Simulation summary

trigonal NbVN<sub>2</sub> (space group P3m1, No. 156) / PET-OMat-S (machine-learned potential) / formation enthalpy -0.81 eV per atom
hexagonal SrMg<sub>3</sub> (space group P6<sub>3</sub>/mmc, No. 194) / PET-OMat-S (machine-learned potential) / formation enthalpy -0.01 eV per atom
orthorhombic WMoSi<sub>4</sub>(110) slab (space group Imma, No. 74), film 7.8 angstroms in thickness / r2SCAN+SOC / calculated band-gap energy 0.00 eV
monoclinic ZnCdAl<sub>4</sub>Se<sub>8</sub> (space group C2, No. 5) / GGA-PBEsol / mean atomic volume 24.4 Å³ per atom
Mo<sub>4</sub>TeS<sub>3</sub>Se<sub>4</sub>, nanosheet / GLLB-SC / m<sub>h</sub>* (harmonic average over directions) 0.603 m₀
rhombohedral In<sub>2</sub>PAs(11-20) slab (space group R3m, No. 160), film 10.7 angstroms in thickness / r²SCAN / ionization potential (IP) 5.25 eV
Ti4VN5 (space group Immm), (001) surface, 14.8 Å film / r²SCAN / electronic DOS in a window of about ±0.2 eV centered on the Fermi energy 0.462 states/eV per atom
TaS2 (space group R-3m) / PBE+D3(BJ) / mean atomic volume 18.8 Å³ per atom; vs measured: TaS2 (Fmm2): volume = 35.06 Å³/atom (diffraction)
monoclinic Mg<sub>2</sub>SiGeO<sub>6</sub> (space group Cm, No. 8) / GGA-PBE / mean atomic volume 10.0 Å³ per atom
Mg<sub>3</sub>Sn, film, in (0001) orientation,, slab thickness of about 10 Å / r²SCAN / work function φ 3.67 eV
L10 NiPt (space group P4/mmm), (110) surface, 7.6 Å film / MEAM (force field) / γ<sub>surf</sub> 2.18 J/m2
Fe2Co3 (space group I4/mmm), (001) surface, 21.3 Å film / GGA-PBE / mean nearest-neighbor separation 2.419 angstrom / film thickness t from the outermost nuclear positions 19.67 angstrom / min. internuclear distance 2.370 angstrom